Computed values

At the PBEsol level, AlIn$_{2}$NP$_{2}$ (P3m1, trigonal) shows a calculated bandgap energy of 0.00 eV.

At the PBEsol level, MoTiNb$_{2}$S$_{8}$ (Pm, monoclinic) shows a calculated bandgap energy of 0.00 eV.

According to r2SCAN, the (100) surface of TaVN (P4/nmm) (7.6 Å film) has a calculated bandgap energy of 0.00 eV.

According to WC, a (001) slab of nickel (Ni) (Fm$\bar{3}$m, cubic) (5.3 Å film) has a calculated bandgap energy of 0.00 eV. Measurements on bulk Ni (Fm-3m) find a band gap of 0 eV (a metal, no gap).